Formula; Symmetry; Case; Method; Remark; Result; experiment
rhombohedral Cd3ZnSeTe3; R3m, #160; -2.25% (10-10) biaxial strain; Stillinger-Weber (force field); -; wavenumber of the lowest-lying optical phonon at the Brillouin zone centre (negative if imaginary) 39.40 cm-1; -
orthorhombic Ti2TaGe3; Pmmm, #47; -; r2SCAN-L; -; formation energy per atom -0.2 eV/atom; -
trigonal Lu2CuAl3; P3m1, #156; -; DFT-PBEsol; -; atomic volume 19 Å³/atom; -
Sc3InN4; Pmmm; -; hybrid DFT (HSE06); -; calculated direct band gap 1.814 eV; -
K2HgSnSSe3; Cm; -; DFT-PBEsol; without LO-TO splitting; maximum zone-center phonon frequency (no LO-TO splitting) 300 cm-1; -
cubic LiMgPtSn; F-43m, #216; -; HISS; -; calculated bandgap 0.0 eV; -
hexagonal TiNbCAs; P-6m2, #187; -; PET-OMat-S (machine-learned potential); without LO-TO splitting; maximum zone-center phonon frequency (no LO-TO splitting) 581 cm-1; -
monoclinic Sn2Ge3S2Te3; Cm, #8; -; DFT-PBEsol; -; formation energy per atom -0.2 eV/atom; -
monoclinic Sr2CaPbTe4; P2/m, #10; -; HLE16; -; calculated direct band gap 2.829 eV; -
trigonal NaCaLaBr6; P3, #143; (11-20) biaxial strain, ε∥ = -2.25%, ε⊥ = 0; DFT-PBEsol; -; "E_strain 7.363 meV atom⁻¹; average in-plane stress (σxx + σyy)/2 (tensile > 0) -2.046 GPa"; -
tetragonal Ag2AlBO4; I-4, #82; -; DFT-PBEsol; -; "C33 184.2 GPa; C44 41.83 GPa; ν_VRH 0.386; vL (polycrystal) 5.876 km/s; transverse wave speed cT in a polycrystalline solid 2.537 km/s; elastic Debye temperature θD 386.6 K"; -
tetragonal Sc4Co; I4/m, #87; -0.5% (100) biaxial strain; r2SCAN+rVV10; -; calculated bandgap 0.0 eV; -
zinc-blende GaSb; F-43m; at 2 GPa; PET-OMAD-S (machine-learned potential); -; bulk modulus K 57 GPa; GaSb (zincblende, F-43m) at ambient pressure: bulk modulus 56 GPa
monoclinic Cu4SnSiS6; Cm, #8; -1.2% (001) biaxial strain; r2SCAN+D3(BJ); -; "E_strain 2.570 meV atom⁻¹; average in-plane stress (σxx + σyy)/2 (tensile > 0) -1.893 GPa"; -
trigonal RbLi2ScAs2; P-3m1, #164; -; DFT (LDA); -; "C13 25.50 GPa; C33 62.29 GPa; C44 23.80 GPa; ν_VRH 0.228; vL (polycrystal) 4.571 km/s; transverse wave speed cT in a polycrystalline solid 2.712 km/s"; -
trigonal CsAgHfF6; P312, #149; -; DFT-PBEsol; without LO-TO splitting; maximum zone-center phonon frequency (no LO-TO splitting) 566 cm-1; -
orthorhombic NiAu2CuSn2; Immm, #71; at a pressure of 8 GPa; PET-OMat-S (machine-learned potential); -; wavenumber of the lowest-lying optical phonon at the Brillouin zone centre (negative if imaginary) 53.49 cm-1; -
Ti2ZnN; P63/mmc; -2.4% uniaxial strain along [1-100]; MACE-MPA-0 (machine-learned potential); -; atomic volume 13 Å³/atom; -
triclinic HgGaCl4; P-1, #2; -; r2SCAN+D3(BJ); without LO-TO splitting; maximum zone-center phonon frequency (no LO-TO splitting) 393 cm-1; -
tetragonal GeSe2; I4_1/amd, #141; -; hybrid DFT (HSE06); -; calculated bandgap 0.0 eV; GeSe2 (P21/c): band gap 2.74 eV (at an unstated temperature)
cubic Ti2MoPt; Fm-3m, #225; fixed Hf2MoPt cell; DFT-PBEsol; -; "density of states N(E) averaged over approximately EF ± 0.2 eV 0.490 states/eV per atom; ⟨vF⟩ 3.053 10⁵ m/s"; -
orthorhombic RuCoAl; Cmcm, #63; +0.8% (001) biaxial strain; optB88-vdW; -; net magnetization 0.7 μB per atom; -
Hf3Se4Te2; P-3m1; -; rVV10; -; bulk modulus K 32 GPa; -
monoclinic Y4N2Br3Cl3; Cm, #8; -; hybrid DFT (HSE06); -; average electron effective mass 1.59 m₀; -
rhombohedral ordered ZnS0.8Se0.2; R3m, #160; -; PBEsol+D3(BJ); -; calculated bandgap 1.8 eV; -
AuCu I; -; uniaxial strain ε = +1% along [110]; DFT-PBEsol; -; atomic volume 14 Å³/atom; unstrained AuCu (P4/mmm): volume 14.39 Å³/atom (diffraction)
HfAg; P21/m; -; DFT (r2SCAN); -; "ρ_calc 12.06 g/cm³; mean nearest-neighbour distance 2.826 Å; cell parameter a 3.169 Å; cell length b 4.404 Å; lattice constant c 5.866 Å; angle β between the conventional lattice vectors a and c 105.7 deg"; -
tetragonal Cs2PdBr4; I4/mmm, #139; fixed Rb2PdBr4 cell; rev-vdW-DF2; -; calculated bandgap 1.2 eV; -
monoclinic Mg4Pt3AuGa2; C2, #5; +3% (001) biaxial strain; DFT (r2SCAN); -; "maximum first-shell Mg–neighbour separation r_max 3.373 Å; strain perpendicular to the (001) plane -2.678 %"; -
trigonal KSnAs; P3m1, #156; -; DFT (LDA); -; "C13 18.05 GPa; C33 41.69 GPa; C44 15.82 GPa; ν_VRH 0.264; vL (polycrystal) 3.565 km/s; transverse wave speed cT in a polycrystalline solid 2.018 km/s"; -
cubic Hf4Au4InGa3; P-43m, #215; at a pressure of 4 GPa; DFT (r2SCAN); -; calculated bandgap 0.7 eV; -
cubic Sc2CdGa; Fm-3m, #225; -; hybrid DFT (HSE06); without LO-TO splitting; maximum zone-center phonon frequency (no LO-TO splitting) 214 cm-1; -